First-principles data

Calculations on WTlF6 (tungsten thallium fluoride) [R-3, rhombohedral] with r2SCAN yield a volume of 25.8 Å³/atom.

Calculations on the Pd-Pt-Ni compound PdPt4Ni3 [I4/mmm, tetragonal] with PBEsol yield a formation energy of -0.06 eV/atom.

With rMS-RPBEl, we obtain for NiAg2Mn2O6 (nickel silver manganese oxide) [R3, rhombohedral] (at 4 GPa) a largest spin moment on one atom of 2.753 μB.

Calculations on ordered Cd0.25Hg0.25Zn0.5Te [Amm2, orthorhombic] (Cm order with 46% unlike pairs) with HSE06 yield a formation energy of -0.51 eV/atom.

With HSE06, we obtain for Ba5ZnCd5 [Amm2] (-1% biaxial strain in the (001) plane) a density of states within about 0.4 eV of the Fermi level of 0.790 states/eV per atom, an energy relative to the unstrained cell of 0.783 meV/atom and a mean in-plane stress, positive in tension of -0.352 GPa.

With PET-MAD-S 1.6 (machine-learned potential), we obtain for C2 Cd1 Si1 Zr4 [P-6m2, hexagonal] an elastic constant C44 of 37.25 GPa, a Poisson's ratio (Hill average) of 0.314, a longitudinal speed of sound in a polycrystal of 5.461 km/s, a transverse speed of sound in a polycrystal of 2.843 km/s and an elastic Debye temperature of 366.1 K.

Calculations on Ruddlesden-Popper Sr2TiO4 (+4.5% shear strain between [110] and [001]) with rigid-ion Morse (force field) yield an energy relative to the unstrained cell of 4.279 meV/atom and a shear stress of 2.221 GPa.

Calculations on the V-Pd compound VPd3 [P63/mmc, hexagonal] (+1.5% biaxial strain in the (0001) plane) with rVV10 yield a density of states within about 0.2 eV of the Fermi level of 0.866 states/eV per atom, a spin polarisation near the Fermi level of 70.58 %, a largest spin moment on one atom of 1.108 μB, a magnetocrystalline anisotropy (positive for an easy axis) of -0.097 meV/atom, a magnetocrystalline anisotropy per volume (positive for an easy axis) of -1.010 MJ/m³ and an orbital moment of the most magnetic element of 0.002 μB.

With HSE06, we obtain for Cd3 Pb1 S2 Te2 [Pm, monoclinic] a calculated smallest direct gap of 1.203 eV.

Calculations on NiAg3O6 (nickel silver oxide) [Cmmm, orthorhombic] with r2SCAN+rVV10 yield a formation energy of -0.15 eV/atom.

With QSGW, we obtain for SrPbTe2 [P4/mmm] a calculated band gap of 1.80 eV.

Calculations on MgLaScO4 (magnesium lanthanum scandium oxide) [Aem2, orthorhombic] with r2SCAN yield an electron effective mass of 1.13 m_e.

Calculations on the Rh-Co-Ni-Cu compound RhCoNi2Cu2 [Cm, monoclinic] with HISS yield a magnetic moment of 0.78 μB/atom.

With MACE-MPA-0 (machine-learned potential), we obtain for ordered Sn0.75Ge0.25Te [P2/c, monoclinic] (-3% uniaxial strain along [001]) an energy relative to the unstrained cell of 3.326 meV/atom and a uniaxial stress, positive in tension of -1.087 GPa.

Calculations on the Fe-Pd-Cu compound FePd8Cu2 [C2/m, monoclinic] with HSE06 yield a magnetic moment of 0.53 μB/atom.

Calculations on As2 Mg3 O8 [Cmce, orthorhombic] with mBJ yield a calculated smallest direct gap of 5.384 eV.

Calculations on Hf3VMoC5 [Cm] with PET-OMat-S (machine-learned potential) yield a shear modulus (Hill average) of 167.5 GPa, a Young's modulus (Hill average) of 411.7 GPa, a Poisson's ratio (Hill average) of 0.229, a longitudinal speed of sound in a polycrystal of 6.628 km/s, a transverse speed of sound in a polycrystal of 3.931 km/s and an elastic Debye temperature of 576.4 K.

Calculations on the Ti-Mo compound Ti3Mo5 [P4/mmm, tetragonal] with HSE06 yield a density of states within about 0.2 eV of the Fermi level of 0.895 states/eV per atom.

With r2SCAN, we obtain for YbAg2P2 (ytterbium silver phosphide) [P-3m1, trigonal] (on the lattice of YbZn2P2) an elastic constant C33 of 141.7 GPa, an elastic constant C44 of 50.20 GPa, a Poisson's ratio (Hill average) of 0.331, a longitudinal speed of sound in a polycrystal of 4.441 km/s, a transverse speed of sound in a polycrystal of 2.231 km/s and an elastic Debye temperature of 282.0 K.

With HSE06, we obtain for the Y-Zn-Tl compound Y2Zn2Tl [P4/mbm, tetragonal] (remark: doubtful) a density of states within about 0.2 eV of the Fermi level of 0.487 states/eV per atom.

With PET-OMat-S (machine-learned potential), we obtain for D03 Fe3Al (-0.75% uniaxial strain along [110]) a volume of 11.7 Å³/atom.

With r2SCAN+rVV10, we obtain for WO3 (tungsten oxide) [P21/c, monoclinic] a hole mass (harmonic mean over directions) of 2.188 m_e.

With EV93, we obtain for ordered AlP0.4As0.6 [I-4m2, tetragonal] a mean electronic relative permittivity of 8.098 and a long-wavelength refractive index (mean over directions) of 2.846.

When O2 S1 (Aea2) at ambient pressure is measured, the volume is 18.45 Å³/atom (143 K, diffraction). With rev-vdW-DF2, we obtain for O2 S1 [Aea2, orthorhombic] (at 2 GPa) a volume of 15.2 Å³/atom.